{"compound": "Na5AsO4Te", "space_group": "P4/nmm, tetragonal", "method": "GGA-PBEsol", "formation enthalpy [eV per atom]": -1.5}
{"compound": "Ag2BiInS4", "space_group": "Pmn21", "method": "r2SCAN+D3(BJ)", "remark": "doubtful: it includes the strain energy of another functional's geometry", "formation enthalpy [eV per atom]": -0.4}
{"compound": "Al9Ir2Ca", "space_group": "P6/mmm, hexagonal", "method": "GGA-PBEsol", "formation enthalpy [eV per atom]": -0.5}
{"compound": "Sn4Tl4Ca4Li3Na", "space_group": "P-43m, cubic", "method": "PET-MAD-S 1.6 (machine-learned potential)", "formation enthalpy [eV per atom]": -0.4}
{"compound": "Ga3PtRu2", "space_group": "Cmmm, orthorhombic", "method": "r²SCAN", "formation enthalpy [eV per atom]": -0.5}
{"compound": "GaZn2Sc3", "space_group": "P-3m1, trigonal", "method": "HSE", "remark": "doubtful: it includes the strain energy of another functional's geometry", "formation enthalpy [eV per atom]": -0.5}
{"compound": "Pt4RhV5", "space_group": "P4/mmm, tetragonal", "method": "vdW-DF3-opt1", "remark": "doubtful: it includes the strain energy of another functional's geometry", "formation enthalpy [eV per atom]": -0.5}
{"compound": "Y3PdZn2", "space_group": "P4/mmm", "method": "GGA-PBEsol", "formation enthalpy [eV per atom]": -0.5}
{"compound": "dichromium carbide", "space_group": "Fddd, orthorhombic", "method": "r²SCAN", "formation enthalpy [eV per atom]": 0.2}
{"compound": "Ni2Co5Fe", "space_group": "I4/mmm, tetragonal", "method": "MACE-MPA-0 (machine-learned potential)", "formation enthalpy [eV per atom]": 0.0}
{"compound": "Al3Ir2La2", "space_group": "C2/m, monoclinic", "method": "HSE", "formation enthalpy [eV per atom]": -0.9}
{"compound": "AgTa2F12", "space_group": "P-1, triclinic", "system": "two-dimensional crystal, 1 monolayer", "method": "DFT-LDA", "formation enthalpy [eV per atom]": -3.1}
{"compound": "Sn3Pd3Cu5", "space_group": "Cm, monoclinic", "method": "r²SCAN", "formation enthalpy [eV per atom]": -0.2}
{"compound": "Al3InP2Sb2", "space_group": "Cmm2, orthorhombic", "method": "HSE", "remark": "doubtful: it includes the strain energy of another functional's geometry", "formation enthalpy [eV per atom]": -0.4}
{"compound": "Mg2NiS2O2", "space_group": "Cmmm", "method": "r²SCAN", "formation enthalpy [eV per atom]": -1.4}
{"compound": "TiHfCd2O6", "space_group": "R3, rhombohedral", "method": "MACE-MPA-0 (machine-learned potential)", "formation enthalpy [eV per atom]": -2.6}
{"compound": "Zn3PtBa", "space_group": "I4mm, tetragonal", "method": "DFT-LDA", "remark": "doubtful: it includes the strain energy of another functional's geometry", "formation enthalpy [eV per atom]": -0.3}
{"compound": "TaLaSr2O6", "space_group": "C2/m, monoclinic", "method": "MACE-MPA-0+D3(BJ) (machine-learned potential)", "formation enthalpy [eV per atom]": -3.3}
{"compound": "VCr5", "space_group": "Cmmm", "method": "r²SCAN", "remark": "doubtful: the reference from which the result counts may be unsound", "formation enthalpy [eV per atom]": 0.2}
{"compound": "W4TaTi3", "space_group": "Cmm2, orthorhombic", "method": "MACE-MPA-0 (machine-learned potential)", "formation enthalpy [eV per atom]": 0.0}
{"compound": "epsilon-dititanium nitride", "expt.": "formation enthalpy -397.4 kJ/mol (handbook value quoted as experimental)", "method": "PET-OMAD-S (machine-learned potential)", "formation enthalpy [eV per atom]": -1.5}
{"compound": "NiRu6Ta5", "space_group": "Immm, orthorhombic", "method": "r²SCAN", "formation enthalpy [eV per atom]": -0.4}
{"compound": "Sn6AuNi3", "space_group": "R-3m, rhombohedral", "method": "GGA-PBEsol", "formation enthalpy [eV per atom]": -0.3}
{"compound": "Al2Co3W", "space_group": "P4/mmm, tetragonal", "method": "r²SCAN", "formation enthalpy [eV per atom]": -0.3}
{"compound": "SnZrS3Se", "space_group": "Pmn21, orthorhombic", "method": "rVV10", "formation enthalpy [eV per atom]": -1.0}
{"compound": "V5S8", "space_group": "C2/m", "method": "AM05", "remark": "doubtful: it includes the strain energy of another functional's geometry", "formation enthalpy [eV per atom]": -1.0}
{"compound": "Hf3S3Se2Te", "space_group": "Cm", "method": "PET-OMAD-S (machine-learned potential)", "remark": "doubtful: it includes the strain energy of another functional's geometry", "formation enthalpy [eV per atom]": -1.4}
{"compound": "Sn2VO6", "space_group": "C2/m, monoclinic", "method": "LAK", "remark": "doubtful: it includes the strain energy of another functional's geometry", "formation enthalpy [eV per atom]": -2.2}
{"compound": "Hf5ZrVN7", "space_group": "R3m", "method": "DFT-LDA", "remark": "not the ground state; doubtful: it includes the strain energy of another functional's geometry", "formation enthalpy [eV per atom]": -2.1}
{"compound": "AlPt3Mg2", "space_group": "Cmmm, orthorhombic", "method": "r²SCAN", "formation enthalpy [eV per atom]": -1.0}
{"compound": "Ga4KRb3H4", "space_group": "Pm, monoclinic", "method": "GGA-PBEsol", "formation enthalpy [eV per atom]": -0.2}
{"compound": "Mg3Ga", "space_group": "Cmcm", "method": "PET-OMat-S (machine-learned potential)", "formation enthalpy [eV per atom]": -0.1}